First-principles data

At the vdW-DF-C09 level, Ge2N2O (Cmc21) (-1.5% uniaxial strain along [001]) shows an effective mass of electrons of 0.32 mₑ.

At the DFT-LDA level, CuAu-ordered GaAlAs2 (P-4m2) shows a crystallographic density D_x of 4.585 g/cm^3, a mean nearest-neighbour distance of 2.438 angstrom, a lattice constant a of 3.984 angstrom, a lattice parameter c of 5.626 angstrom and a ⟨d⟩ from the As site to its 4 NNs of 2.438 angstrom.

According to PET-OMat-S (machine-learned potential), La3Ni2 (R-3) has a second-order elastic constant C44 of 6.98 GPa, a polycrystalline Poisson's ratio ν (Hill average) of 0.425, a speed of sound (longitudinal, polycrystalline) of 2.736 km s⁻¹, a speed of sound (shear waves, polycrystal) of 0.988 km s⁻¹ and a θ_D from the mean sound velocity of 113.5 K.

At the SevenNet-0 (machine-learned potential) level, ordered YIn0.5Ga0.5O3 (P-6m2, no. 187) (-1% (10-10) biaxial strain) shows an energy relative to the unstrained structure of 1.711 meV atom⁻¹ and a mean in-plane normal stress in the tension-positive convention of -2.005 GPa.

According to DFT (PBE), VTiSi2 (Cmmm, no. 65) (fixed HfTiSi2 cell) has a density of states within about 0.2 eV of the Fermi energy of 0.868 states/eV per atom.

At the DFT (PBE) level, Co3NiSi8 (Cmmm) (+2% uniaxial strain along [100], other dimensions held) shows a density of states within about 0.4 eV of the Fermi energy of 0.292 states/eV per atom, an energy relative to the unstrained structure of 4.188 meV atom⁻¹ and a σ_uniaxial (tensile > 0) of 5.451 GPa.

According to DFT (PBE), YMnS3 (Pm-3m, no. 221) has a magnetization M of 0.74 μB per atom.

At the DFT-LDA level, ordered Mg0.5Zn0.5Te (P-4m2, no. 115) shows an E_form of -0.60 eV/atom.

At the vdW-DF level, α-diplatinum silicide (+3.6% (110) biaxial strain) shows a V/N of 17.5 Å³/atom. In the lab, unstrained Pt2Si (I4/mmm) shows a volume of 15.49 Å³/atom (diffraction).

According to AM05, W3Ag (P2/m, no. 10) (+3% (010) biaxial strain) has a theoretical bandgap of 0.00 eV.

At the PET-OMAD-S (machine-learned potential) level, TiGe (P63/mmc) (started as wurtzite) shows a relative energy E_rel (reference: P63/mmc structure) of 0.00 meV atom⁻¹.

According to DFT (PBE), Y3Cr6Si2 (I-42m) has a largest on-site spin moment of 2.650 μ_B.

At the rVV10 level, Sn2Re2SeTe7 (P3m1) shows an E_form of 0.16 eV/atom.

According to DFT (PBE), ordered W0.25Mo0.75Se0.5Te1.5 (Imm2, no. 44) (+1.5% shear deformation between [001] and [100]) (remark: doubtful) has a m_h* (harmonic average over directions) of 0.739 mₑ.

According to DFT (PBE), Ag2CuSn (Pmm2, no. 25) (+3% (010) biaxial strain, out-of-plane dimension fixed) (remark: doubtful) has an energy relative to the unstrained structure of 16.50 meV atom⁻¹.

According to revTPSS, rock-salt ScBi (Fm-3m) has a V/N of 26.6 Å³/atom.

At the DFT (PBE) level, LiCo6P4 (P-6m2, no. 187) (+1.5% (10-10) biaxial strain) shows a density of states within about 0.4 eV of the Fermi energy of 0.614 states/eV per atom, an energy relative to the unstrained structure of 5.489 meV atom⁻¹ and a mean in-plane normal stress in the tension-positive convention of 5.265 GPa.

At the GLLB-SC level, TeF4 (tellurium(IV) fluoride) (P212121, no. 19) (+4.5% shear deformation between [001] and [010]) shows a m_h* (harmonic average over directions) of 0.759 mₑ.

At the DFT (r2SCAN) level, Sr2RuNbO6 (P4/mmm, no. 123) shows a density of states within about 0.2 eV of the Fermi energy of 0.192 states/eV per atom, a spin polarization near the Fermi level of -77.93 % and a largest on-site spin moment of 0.925 μ_B.

According to DFT (PBE), ordered Hf0.5Ti0.5Si2 (Amm2, no. 38) (-1.5% (010) biaxial strain, out-of-plane dimension fixed) has a mean nearest-neighbour distance of 2.517 angstrom, a smallest first-neighbour distance of silicon of 2.392 angstrom and a maximum first-shell Si–neighbour separation r_max of 2.778 angstrom.

According to WC, LaLuNb2O8 (C2) (remark: doubtful: it includes the strain energy of another functional's geometry) has an E_form of -3.20 eV/atom.

According to DFT (PBE), NbMo (Cmmm) (at 8 GPa) has a maximum first-shell Nb–neighbour separation r_max of 2.773 angstrom and a volume change of -3.415 %.

According to DFT (r2SCAN), cubic caesium germanium chloride has an effective mass of electrons of 0.17 mₑ.

According to DFT (PBEsol), wurtzite magnesium telluride (P63mc, no. 186) (-1% (11-20) biaxial strain) (remark: without LO-TO splitting) has a highest optical phonon frequency at Γ of 263 cm⁻¹.

According to DFT (PBEsol), rutile hafnium dioxide (P42/mnm, no. 136) (remark: doubtful: it includes the strain energy of another functional's geometry) has an E_form of -3.58 eV/atom. In the lab, HfO2 (phase not stated) shows a formation enthalpy of -1113.7 kJ/mol.

At the PBE+D3(BJ) level, zinc-blende gallium monoarsenide (under uniaxial strain of +1% in the [110] direction) shows an energy relative to the unstrained structure of 0.761 meV atom⁻¹ and a σ_uniaxial (tensile > 0) of 1.072 GPa.

According to rSCAN, Ga4As (P-43m) has a density of states within about 0.2 eV of the Fermi energy of 0.359 states/eV per atom.

According to DFT (PBE), stannite-type copper cobalt tin selenide (+2.4% (110) biaxial strain) has a magnetization M of 0.32 μB per atom.

At the DFT (PBE) level, diamond cubic elemental silicon (Fd-3m, no. 227) (under an applied pressure of 3 GPa) shows a V/N of 19.8 Å³/atom. In experiments on Si (Fd-3m) at ambient pressure, the volume is 20.02 Å³/atom (300 K, diffraction).

According to DFT (PBEsol), GaAlSe3 (Cm, no. 8) has an effective mass of electrons of 0.17 mₑ.

At the rSCAN level, ordered Zr0.25Ti0.75Se2 (P-4m2, no. 115) (remark: doubtful: it includes the strain energy of another functional's geometry) shows an E_form of -1.16 eV/atom.

According to DFT (r2SCAN), NaCa2Nb3O10 (P4/mmm, no. 123) has an E_form of -2.94 eV/atom.